Simulation summary

- titanium indium nitride (Ti7InN2) in Fm-3m: DFT-HSE06 calculated VBM–CBM gap 0.00 eV
- intermetallic LaPdAl in P-6m2: DFT-PBEsol volume per atom 22.7 Å^3/atom
- lanthanum lutetium oxide (LaLuO3) in Pnma, uniaxial strain ε = -1% along [100]: DFT-PBEsol energy relative to the unstrained structure 0.874 meV/atom, stress along the uniaxial loading direction (positive for tension) -1.940 GPa
- Zr2Se in P63/mmc: CHGNet 0.3.0 (machine-learned potential) volume per atom 21.4 Å^3/atom [expt.: Zr2Se (Pnnm): volume = 19.91 Å³/atom (diffraction)]
- BaAl2SiSe6 in P1: SOGGA11 m_e* 0.46 mₑ
- intermetallic Ta2Ni3Ir in R-3m, at the lattice parameters of Ta2CoNi3: vdW-DF-C09 DOS within ~0.2 eV of E_F 1.047 states/eV per atom
- MgHg3SeTe2S in Pm: DFT (LDA) enthalpy of formation -0.38 eV per atom
- intermetallic Mg2In3 in R-3m: AM05 volume per atom 23.7 Å^3/atom
- InGa2Al3As4BiSb in Cm: DFT-r2SCAN calculated VBM–CBM gap 0.21 eV
- titanium tantalum carbide (TiTaC2) in P4mm: BEEF-vdW volume per atom 10.8 Å^3/atom
- titanium niobium boride (Ti2NbB2) in P4/mbm, at the lattice parameters of Ti2VB2: rev-vdW-DF2 DOS within ~0.2 eV of E_F 0.801 states/eV per atom
- intermetallic Hf3Ru2Ni in P4/mmm: SCAN+rVV10 DOS within ~0.2 eV of E_F 0.654 states/eV per atom